DFT results

As measured, unstrained IrLaSi3 (I4mm) has a volume of 17.99 Å³/atom (diffraction). optB88-vdW predicts that IrLaSi₃ in I4mm, no. 107 (-2% biaxial strain in the (001) plane) has a volume of 18.1 Å³/atom.

r2SCAN gives Ge2Si3 in Imm2 a lattice constant a of 3.906 Å, a lattice constant b of 3.908 Å, a lattice constant c of 27.60 Å, a density of 3.619 g/cm³, a mean distance to the nearest neighbour of 2.384 Å and a shortest distance from Si to its first shell of neighbours of 2.367 Å.

When unstrained FeCo (phase not stated) is measured, the saturation moment per atom is 2.4 μB (293 K). PBEsol gives FeCo in P-6m2, no. 187 (+2.25% shear strain between [0001] and [11-20]) (remark: not the ground state) a net moment of 2.03 μB/atom.

r2SCAN gives InSc₄N₅ in Immm, no. 71 (-1.2% uniaxial strain along [001]) a volume of 11.6 Å³/atom.

PBE predicts that a two-dimensional structure of SnTiSe₄ (-0.8% biaxial strain in its plane) has an energy relative to the unstrained cell of 1.485 meV/atom and a mean in-plane stress, positive in tension of -0.595 N/m.

Experiment gives unstrained SiO2 (P42/mnm) an optical gap of 8.75 eV (single crystal, 290 K, optical absorption threshold). HSE06@PBE gives orthorhombic tridymite (silica) in C222₁, no. 20 (+1.2% biaxial strain in the (001) plane) a calculated smallest direct gap of 7.298 eV.

MACE-MPA-0 (machine-learned potential) gives AuSbW2O8 in P2 (remark: without LO-TO splitting) a top optical phonon of 795 cm-1.

PBEsol predicts that PbSb in I-4m2 has a volume of 29.9 Å³/atom.

PBEsol predicts that β-yttrium pyrosilicate (+1% uniaxial strain along [001]) has a calculated band gap of 4.86 eV.

PET-OMat-S (machine-learned potential) predicts that Ga₄N in Pm-3m, no. 221 (on the lattice of Ni4N) has a lowest optical phonon at the zone centre (negative if imaginary) of -95.87 cm⁻¹.

PBEsol predicts that Ni₂CuO₄ in Fd-3m, no. 227 (-0.8% biaxial strain in the (001) plane) (remark: doubtful) has a strain normal to the (001) plane of 1.317 %.

When WN (P-6m2) is measured, the volume is 10.23 Å³/atom (diffraction). vdW-DF-cx predicts that tungsten mononitride (WN) in C2/m, no. 12 has a volume of 10.9 Å³/atom.

r2SCAN predicts that ZnCdSe₂ in P-4m2, no. 115 has a lowest optical phonon at the zone centre (negative if imaginary) of 53.61 cm⁻¹.

In experiments on CsI (Pm-3m), the band gap is 6.14 eV (at 9 K, by three-photon spectroscopy, on a single crystal). PBE+D3(BJ) gives CsI in Fm-3m (-3% biaxial strain in the (001) plane) a calculated band gap of 4.06 eV.

Experimentally, unstrained Te (P3121) has a band gap of 0.33 eV (298 K). LDA predicts that t-tellurium (-2% uniaxial strain along [11-20]) has a calculated band gap of 0.00 eV.

PBEsol gives W₃Hf₂N₅ in R-3m, no. 166 an energy of formation of -0.76 eV/atom.

WC predicts that Cd2MgF6 in P-3m1 has a volume of 12.0 Å³/atom.

PET-OMat-S (machine-learned potential) gives TaNbMo2 in C2/m a shear modulus (Hill average) of 59.49 GPa, a Young's modulus (Hill average) of 163.5 GPa, a Poisson's ratio (Hill average) of 0.374, a longitudinal speed of sound in a polycrystal of 5.084 km/s, a transverse speed of sound in a polycrystal of 2.282 km/s and an elastic Debye temperature of 298.5 K.

rigid-ion Morse (force field) predicts that SnTi₂Sr₃O₉ in P4/mmm, no. 123 (-2.4% uniaxial strain along [001]) has a volume of 12.4 Å³/atom.

r²SCAN+rVV10 predicts that CdPbSSe in P-6m2, no. 187 has a calculated band gap of 0.00 eV.

HSE06 gives tetragonal silicon disulfide in I-42d, no. 122 a calculated band gap of 3.73 eV.

As measured, AgGaS2 (I-42d) has a shear modulus of 19 GPa, a Young's modulus of 52 GPa, a C11 of 86.5 GPa (chalcopyrite), a C12 of 58.4 GPa (chalcopyrite, Brillouin scattering), a C13 of 59.2 GPa (chalcopyrite, Brillouin scattering) and a C33 of 75.8 GPa (tetragonal, single crystal, 298 K). PET-MAD-S 1.6 (machine-learned potential) gives chalcopyrite silver thiogallate in I-42d, no. 122 a shear modulus (Hill average) of 19.78 GPa, a Young's modulus (Hill average) of 53.64 GPa, an elastic constant C11 of 84.09 GPa, an elastic constant C12 of 56.05 GPa, an elastic constant C13 of 53.39 GPa and an elastic constant C33 of 69.92 GPa.

PBE predicts that Ga₂NAs in P3m1, no. 156 (+0.5% biaxial strain in the (10-10) plane) has a volume of 17.5 Å³/atom.

PBEsol gives Zn₂CdSe₃ in P3m1, no. 156 a density of 5.495 g/cm³, a mean distance to the nearest neighbour of 2.467 Å, a lattice constant a of 4.076 Å, a lattice constant c of 10.08 Å and a mean distance from the Se site to its 4 nearest neighbours of 2.507 Å.

PBE+D3(BJ) gives Ga4Se3S in Pm a volume of 23.6 Å³/atom.

PBE predicts that Al₃In₂P₂As₃ in Cm, no. 8 (+2.4% uniaxial strain along [001], other dimensions held) has a mean distance to the nearest neighbour of 2.469 Å, a shortest distance from Al to its first shell of neighbours of 2.378 Å and a longest distance from Al to its first shell of neighbours of 2.526 Å.

PET-OMat-S (machine-learned potential) gives SnCe₃ in Pm-3m, no. 221 (on the lattice of La3Sn) a lowest optical phonon at the zone centre (negative if imaginary) of 81.67 cm⁻¹.

Experimentally, PtSe2 (P-3m1) has a volume of 20.18 Å³/atom (diffraction). rev-vdW-DF2 gives 1T-platinum diselenide a volume of 20.9 Å³/atom.

PBEsol gives double perovskite BiCuCs₂Cl₆ in Fm-3m, no. 225 (at 8 GPa) a lowest optical phonon at the zone centre (negative if imaginary) of 36.30 cm⁻¹.

PBE gives Al₉CoMg₃Si₅ in P-62m, no. 189 an energy of formation of -0.13 eV/atom.

PBE predicts that a sheet of WZrS3Se has a density of states within about 0.2 eV of the Fermi level of 0.533 states/eV per atom.

GFN1-xTB (tight binding) predicts that V₃Ti₃C₂N₄ in C2/m, no. 12 (-2.4% biaxial strain in the (001) plane) has a volume of 8.4 Å³/atom.